DFT results

With r²SCAN+rVV10 shifted to the HSE06 gap, we obtain for Sc(HCO2)3 (R-3c) a real part of the refractive index at 589 nm with the electric field perpendicular to c of 1.57 and a real part of the refractive index for E ∥ c at 589 nm of 1.84.

Calculations on Cu3Zn3(AsO4)4 (P2_1/c) with r²SCAN shifted to the HSE06 gap yield a refractive index (589 nm, nearly ⊥ bc plane) of 1.80, a real part of the refractive index for E ∥ b at 589 nm of 1.87 and a n(589 nm) at 9° from c of 1.92.

With r²SCAN+U shifted to the HSE06 gap, we obtain for CoVO4 (C2/m) a n(589 nm) at 32° from c of 2.57, a real part of the refractive index for E ∥ b at 589 nm of 2.66 and a refractive index at 589 nm for light polarized at 50° to a of 2.79.

Calculations on C12H9N2O5PV (P2_1/m) with r²SCAN+rVV10 shifted to the HSE06 gap yield a real part of the refractive index for E ∥ b at 589 nm of 1.61, a n(589 nm) at 40° from c of 2.01 and a refractive index at 589 nm for light polarized at 27° to a of 2.12.

With r²SCAN+rVV10 shifted to the HSE06 gap, we obtain for Tl3OsCl7 (Cm) a refractive index (589 nm, nearly ⊥ bc plane) of 2.17, a real part of the refractive index for E ∥ b at 589 nm of 2.19 and a n(589 nm) at 8° from c of 2.70.

With r²SCAN+rVV10 shifted to the HSE06 gap, we obtain for CePtBr6 (C2/m) a real part of the refractive index for E ∥ b at 589 nm of 2.26, a refractive index at 589 nm for light polarized at 16° to a of 2.52 and a n(589 nm) at 27° from c of 3.19.

With r²SCAN shifted to the HSE06 gap, we obtain for CdO (I4/m) a real part of the refractive index at 589 nm with the electric field perpendicular to c of 2.34 and a real part of the refractive index for E ∥ c at 589 nm of 2.13. Experimentally, CdO (Fm-3m) has a refractive index of 2.49 (at 671 nm, lithium light). Experimentally, CdO (rock salt) has a refractive index of 2.49.

With r²SCAN shifted to the HSE06 gap, we obtain for ErYO2(OH)2 (Pm) a refractive index at 589 nm normal to the ab plane of 1.82, a real part of the refractive index for E ∥ b at 589 nm of 1.87 and a n_a(589 nm) of 1.87.

Calculations on SrAs3 (C2/m) with r²SCAN+rVV10 shifted to the HSE06 gap yield a real part of the refractive index for E ∥ b at 589 nm of 3.95, a RI at 589 nm (close to the ab-plane normal) of 3.97 and a refractive index at 589 nm for light polarized at 6° to a of 4.32.

With r²SCAN+rVV10 shifted to the HSE06 gap, we obtain for Cu3NbTe3S (R3m) a real part of the refractive index at 589 nm with the electric field perpendicular to c of 3.74 and a real part of the refractive index for E ∥ c at 589 nm of 3.48.

Calculations on La2MoSiO8 (P21/c) with r²SCAN shifted to the HSE06 gap yield a real part of the refractive index for E ∥ b at 589 nm of 2.03, a n_a(589 nm) of 2.06 and a real part of the refractive index for E ∥ c at 589 nm of 2.07.

Calculations on Zn3PAt3 (Pm) with r²SCAN shifted to the HSE06 gap with spin–orbit coupling yield a real part of the refractive index for E ∥ b at 589 nm of 2.85, a refractive index at 589 nm for light polarized at 36° to a of 2.89 and a n(589 nm) at 36° from c of 2.95.

With r²SCAN shifted to the HSE06 gap, we obtain for K3Y2RhO6 (C2/m) a refractive index at 589 nm normal to the ab plane of 1.90, a n_a(589 nm) of 2.02 and a real part of the refractive index for E ∥ b at 589 nm of 2.02.

With r²SCAN shifted to the HSE06 gap with spin–orbit coupling, we obtain for SrHAt (P4/nmm) a real part of the refractive index at 589 nm with the electric field perpendicular to c of 2.28 and a real part of the refractive index for E ∥ c at 589 nm of 2.31.

Calculations on AgHI2 (Pccm) with r²SCAN+rVV10 shifted to the HSE06 gap yield a n_a(589 nm) of 2.31, a real part of the refractive index for E ∥ b at 589 nm of 2.31 and a real part of the refractive index for E ∥ c at 589 nm of 2.07.

Calculations on MgNi2O4 (Cm) with r²SCAN+U shifted to the HSE06 gap yield a n(589 nm) at 7° from c of 2.88, a real part of the refractive index for E ∥ b at 589 nm of 3.02 and a refractive index (589 nm, nearly ⊥ bc plane) of 3.13.

With r²SCAN+rVV10 shifted to the HSE06 gap, we obtain for Ca4HgBr8 (C2/m) a refractive index at 589 nm for light polarized at 25° to a of 1.84, a n(589 nm) at 14° from c of 1.84 and a real part of the refractive index for E ∥ b at 589 nm of 1.86.

Calculations on Tl6O2Se (P31m) with r²SCAN+rVV10 shifted to the HSE06 gap yield a real part of the refractive index at 589 nm with the electric field perpendicular to c of 4.30 and a real part of the refractive index for E ∥ c at 589 nm of 3.70.

Calculations on NaPdSnO4 (Imma) with r²SCAN shifted to the HSE06 gap yield a n_a(589 nm) of 2.49, a real part of the refractive index for E ∥ b at 589 nm of 2.34 and a real part of the refractive index for E ∥ c at 589 nm of 2.61.

Calculations on InO2H (Pnnm) with r²SCAN shifted to the HSE06 gap yield a n_a(589 nm) of 1.96, a real part of the refractive index for E ∥ b at 589 nm of 1.94 and a real part of the refractive index for E ∥ c at 589 nm of 1.93.

Calculations on Pb2InBr5 (P21/c) with r²SCAN+rVV10 shifted to the HSE06 gap yield a real part of the refractive index for E ∥ c at 589 nm of 2.53, a real part of the refractive index for E ∥ b at 589 nm of 2.54 and a n_a(589 nm) of 2.59.

With r²SCAN+rVV10 shifted to the HSE06 gap, we obtain for C11H12N2O3S (P-1) a refractive index at 589 nm for light polarized at 42° to a of 1.76, an index of refraction at 589 nm along a principal axis tilted 44° from b of 1.79 and a n(589 nm) at 38° from c of 2.00.

With r²SCAN shifted to the HSE06 gap with spin–orbit coupling, we obtain for Bi3GaSe6 (Cmc2_1) a n_a(589 nm) of 4.48, a real part of the refractive index for E ∥ b at 589 nm of 4.42 and a real part of the refractive index for E ∥ c at 589 nm of 4.32.

With r²SCAN+rVV10 shifted to the HSE06 gap, we obtain for C10H18N2O7Zn (P-1) a n(589 nm) at 33° from c of 1.51, a refractive index at 589 nm for light polarized at 32° to a of 1.78 and an index of refraction at 589 nm along a principal axis tilted 15° from b of 1.78.